Computed values

Compound; Symmetry; System; Functional; Remark; Result; measured
Sn2InMg9; #123; -; r2SCAN+rVV10; -; density of states within about 0.4 eV of the Fermi level 0.359 states/eV per atom; -
GaV6Ti; #38; -; rMS-RPBEl; -; density of states within about 0.2 eV of the Fermi level 1.214 states/eV per atom; -
carbon ditelluride; #167; -; HSE06+D3(BJ); -; calculated band gap 1.1 eV; -
VTiGe; #189; -; WC; -; "density of states within about 0.2 eV of the Fermi level 0.963 states/eV per atom; spin polarisation near the Fermi level 45.92 %; largest spin moment on one atom 0.866 μB"; -
AuPdTi4; #65; -; DFT (LDA); -; calculated band gap 0.0 eV; -
AuPt; Pmmn; -; DFT-r2SCAN; -; "density 19.83 g/cm³; mean distance to the nearest neighbour 2.811 Å; lattice constant a 2.839 Å; lattice constant b 3.939 Å; mean distance from the Pt site to its 11 nearest neighbours 2.825 Å"; -
CuTi3; #139; -; EAM (force field); doubtful: it relaxed to a cell whose proportions differ from the given one's by over 8%; lowest optical phonon at the zone centre (negative if imaginary) 156.8 cm⁻¹; -
MgZn3F8; Immm; -; WC; -; calculated band gap 4.0 eV; -
tetragonal AgTmTe2; -; -; MACE-MPA-0 (machine-learned potential); -; energy of formation -0.9 eV per atom; -
Zn2MgO3; #156; ε_biax = +1.5% in the (0001) plane; DFT-PBEsol; -; lowest optical phonon at the zone centre (negative if imaginary) 79.66 cm⁻¹; -
Au2TiYGe2; #156; -; AM05; -; net moment 0.0 μB per atom; -
ZnAg2SiS2Te2; #42; -; DFT-r2SCAN; -; highest zone-centre vibration of the computed cell 430.6 cm⁻¹; -
AuNaRb3ICl2; #6; +0.75% shear deformation between [100] and [010]; PET-OMAD-S (machine-learned potential); -; "energy relative to the unstrained cell 0.038 meV/atom; shear stress 0.046 GPa"; -
Al4RhNiPt2Ir4; #107; -; DFT-PBEsol; -; volume 14 Å³ per atom; -
Ga2B2AsP3; #6; in the Al2B2AsP3 lattice; SevenNet-l3i5 (machine-learned potential); without LO-TO splitting; top optical phonon 673 cm⁻¹; -
trinickel silicide; #194; -; AM05; -; calculated band gap 0.0 eV; Ni3Si (Pm-3m): band gap 0 eV (metallic, no gap)
SrNa2SbF; #123; -; GW (G0W0@PBEsol); -; calculated band gap 1.8 eV; -
PdPtSi; #129; -; MACE-MPA-0 (machine-learned potential); -; volume 15 Å³ per atom; -
SiC; Cm; -; TASK; -; density of states within about 0.2 eV of the Fermi level 0.133 states/eV per atom; -
Mn2EuP2; #164; -; DFT-PBEsol; -; volume 16 Å³ per atom; -
CdAl4As4S; R3m; -0.5% biaxial strain in the (10-10) plane; DFT-PBEsol; without LO-TO splitting; top optical phonon 450 cm⁻¹; -
Ga2CuTa; #123; -; DFT-PBEsol; without LO-TO splitting; top optical phonon 240 cm⁻¹; -
zinc-blende mercuric selenide; -; ε_biax = -1% in the (110) plane; DFT-PBEsol; without LO-TO splitting; top optical phonon 128 cm⁻¹; unstrained HgSe (F-43m): highest zone-centre phonon 133 cm⁻¹ (90 K, Raman scattering)
Al4GaInN4P2; #8; -; DFT (LDA); -; density of states within about 0.4 eV of the Fermi level 0.076 states/eV per atom; -
Rh2Pt; #139; -; PET-MAD-S 1.6 (machine-learned potential); -; bulk modulus 242 GPa; Rh0.66Pt0.33 (fcc solid solution, Fm-3m): bulk modulus 259 GPa (300 K, synchrotron XRD in diamond anvil cell)
Pb2RbCsSTe2; #8; +1.8% shear deformation between [001] and [010]; DFT-HSE06; -; calculated smallest direct gap 1.821 eV; -
SiGe; #166; ε_biax = +2% in the (11-20) plane; DFT-r2SCAN; without LO-TO splitting; top optical phonon 481 cm⁻¹; Si0.5Ge0.5 (diamond-type random alloy, Fd-3m): highest zone-centre phonon 490 cm⁻¹ (film, 300 K, Raman scattering)
Fe4MnEr; #216; -; PET-OMat-S (machine-learned potential); -; energy of formation 0.0 eV per atom; -
ZrWNb2; Fm-3m; -; MACE-MPA-0 (machine-learned potential); -; energy of formation 0.1 eV per atom; -
Mo5V2Ta; #139; -; r2SCAN+SOC; -; density of states within about 0.2 eV of the Fermi level 0.527 states/eV per atom; -
InCsS2; #166; -; LAK; -; volume 28 Å³ per atom; -
LiK2As; #160; in the K2LiP lattice; DFT-r2SCAN; -; calculated smallest direct gap 0.800 eV; -